Computed values

PET-MAD-S 1.6 (machine-learned potential) predicts that tetragonal ordered Ga₀.₂Al₀.₈P [I4̄] (+0.5% biaxial strain in the (110) plane) has a V/N of 21 Å3/atom. LAK predicts that hexagonal Sc₂As [P6̄2m] has a V/N of 20 Å3/atom. PBEsol gives Ba2ZrTiO6 [Fm-3m] (+1.5% uniaxial strain along [111]) a V/N of 14 Å3/atom. HSE06+D3(BJ) gives rhombohedral TiNb₃S₈ [R3m] a V/N of 18 Å3/atom. HISS predicts that rhombohedral CdHg₆Te₇ [R3m] has a V/N of 35 Å3/atom. optB86b-vdW gives trigonal Pb₂SnSSe₂ [P3̄m1] (-2% biaxial strain in the (10-10) plane) a V/N of 27 Å3/atom. HSE06 predicts that rhombohedral Na₂InYI₆ [R3] has a V/N of 42 Å3/atom. r²SCAN gives tetragonal BaAuZn₂Sn [I4mm] a V/N of 24 Å3/atom. r²SCAN predicts that tetragonal KMg₄SbBi₂ [P4/mmm] has a V/N of 31 Å3/atom. SCAN+rVV10 gives tetragonal TiCrC [P4/nmm] a V/N of 11 Å3/atom. Experiment gives unstrained Cs2AgBiCl6 (Fm-3m) a volume of 31.43 Å³/atom (293 K, diffraction). rev-vdW-DF2 gives Cs2AgBiCl6 double perovskite [Fm-3m] (-1.6% biaxial strain in the (001) plane) a V/N of 31 Å3/atom. Experiment gives SrAl2O4 (P21) a volume of 13.71 Å³/atom (diffraction). r²SCAN gives orthorhombic SrAl₂O₄ (strontium monoaluminate) [Pnma] a V/N of 10 Å3/atom. LDA gives CsRbNaAlH6 [F-43m] (-1% biaxial strain in the (001) plane) a V/N of 14 Å3/atom. rVV10 predicts that monoclinic C₂Cl₄S₂ [P2₁/c] (at 6 GPa) has a V/N of 17 Å3/atom. MN15 gives tetragonal BaScSiF [P4/nmm] a V/N of 24 Å3/atom. MS0 gives orthorhombic NbCo₃ [Fmmm] a V/N of 12 Å3/atom. HSE06+D3(BJ) gives rhombohedral ordered In₀.₇₅Ga₀.₂₅Se [R3m] a V/N of 27 Å3/atom. SOGGA gives K5PS [P4/mmm] a V/N of 31 Å3/atom. SevenNet-0 (machine-learned potential) predicts that tetragonal NiAuSn [I4/mmm] (+1.5% uniaxial strain along [100]) has a V/N of 18 Å3/atom. r²SCAN predicts that rhombohedral LiLaTe₂ [R3̄m] has a V/N of 32 Å3/atom. In experiments on Lu2C3N6 (R32), the volume is 15.16 Å³/atom (293 K, diffraction). AM05 gives rhombohedral Lu₂C₃N₆ [R32] a V/N of 15 Å3/atom. r2SCAN+rVV10 predicts that trigonal CoBi₂O₆ [P3̄1m] (+0.8% uniaxial strain along [0001]) has a V/N of 12 Å3/atom. PBEsol gives tetragonal ScCoC₂ [P4/nmm] a V/N of 10 Å3/atom. Experiment gives SiC (24-layer polytype, R3m) at ambient pressure a volume of 10.37 Å³/atom (diffraction). LDA predicts that hexagonal SiC (carborundum) [P6̄m2] (at 1 GPa) has a V/N of 13 Å3/atom.